Calculated properties

Crystal, Symmetry, Case, Method, Remark, Result, measured
tetragonal VNbO4(100) slab, P-42_1m, 7.0 Å thick film, LDA, -, work function 5.46 eV, -
cubic Na2CdPb, F-43m, -, PBE, -, density of states within about 0.2 eV of the Fermi level 0.220 states/eV per atom; mean Fermi velocity 6.876 10⁵ m/s, -
trigonal Ge2Sc2Se5, P-3m1, "2D slab, 1 ML", LDA, "doubtful: the k-points may have missed a band edge, or a crossing of bands", calculated band gap 0.99 eV, -
Bi2ScSbSe2Te4, -, "neutral antisite Sb on the Bi sublattice (Sb(Bi)) (6-fold site) in a sheet, supercell of 20 atoms", PBE, doubtful, electron affinity 4.57 eV, -
CoPtNi, I4mm, "(110) surface, 3.7 Å film", PBEsol, -, mean distance to the nearest neighbour 2.367 Å; distance between the film's outermost nuclei 1.920 Å; shortest distance between two atoms 2.302 Å, -
MoReS4, Cm, "sheet, 1 layer", PBE+D3(BJ), -, mean distance to the nearest neighbour 2.390 Å; height between the outermost atoms 3.312 Å; lattice constant a 3.096 Å; lattice constant b 5.484 Å, -
tetragonal Zn4Se2TeS(100) slab, I-42m, 14.2 Å thick film, WC, -, electron affinity 3.95 eV, -
B2 ScAl, Pm-3m, "Al-site In (In(Al)), 1 of 16 replaced", r2SCAN+SOC, -, density of states within about 0.4 eV of the Fermi level 0.468 states/eV per atom, -
tetragonal ThPTe, P4/nmm, -, r2SCAN, -, lattice constant a 4.277 Å; lattice constant c 8.741 Å; density 8.114 g/cm³; mean distance to the nearest neighbour 3.046 Å; mean distance from P to its 8 nearest neighbours 2.979 Å, -
trigonal HgZnS2(11-20) slab, P3m1, 3.9 Å thick film, HSE06@PBE, -, electron affinity 3.56 eV, -
HfTiSe4, Pc, "Sb substituting for Se (site 3 of 4), 1 in 16", PET-MAD-S 1.6 (machine-learned potential), -, substitution energy 2.04 eV, -
orthorhombic Si11PC4, Imm2, -, revTPSS, -, density of states within about 0.4 eV of the Fermi level 0.155 states/eV per atom, -
CuPt-ordered InGaSb2, R3m, "Cd substituting for In, 1 in 7", RPBE, -, calculated gap between filled and empty levels 0.000 eV, -
tungsten ditelluride (WTe2), -, 2D slab, r2SCAN, -, ionization potential 4.86 eV, -
MoSeTe, R3m, "sheet, 1 layer", rSCAN, doubtful, ionization potential 5.73 eV, -
rhombohedral NaLiTiMoO6, R3, -, GW (G0W0@PBEsol), -, calculated band gap 3.82 eV, -
FePtNi, P3m1, "(11-20) surface, 4.0 Å film", PBEsol, -, work function 4.84 eV, -
tetragonal Li2ScInO4, I-4m2, "Li-site Na (Na(Li)) (site 1 of 2), 1 of 8 replaced", PBEsol, -, calculated widest gap near the Fermi level 2.899 eV; calculated gap between filled and empty levels 2.899 eV, -
rhombohedral NiAl6, R-3m, -, PET-OMat-S (machine-learned potential), -, volume 15.3 Å³ per atom, -
monoclinic Sc3B2Al3N8, Pm, -, PET-OMat-S (machine-learned potential), -, volume 10.9 Å³ per atom, -
rhombohedral HfTa3C4, R-3m, "neutral antisite Hf on the Ta sublattice (Hf(Ta)), 32-atom simulation cell, +3% equibiaxial strain parallel to (111)", r2SCAN, -, density of states within about 0.4 eV of the Fermi level 0.298 states/eV per atom, -
trigonal MgZn5O6, P3m1, "Zn-site Ga (Ga(Zn)) (site 2 of 5), 1 of 15 replaced", PBEsol, -, substitution energy -0.24 eV, -
monoclinic Hg3Bi2S2Cl8, C2/m, "Bi-site Pb (Pb(Bi)), doped with 16.7% lead", rVV10, -, calculated widest gap near the Fermi level 2.547 eV; calculated gap between filled and empty levels 0.035 eV, undoped Hg3Bi2S2Cl8 (C2/m): band gap 3.26 eV (optical measurement)
platinum (Pt), -, "thin film exposing the (111) face, ca. 9 Å thick, outermost platinum exchanged for iridium", PBE, -, work function 5.65 eV, -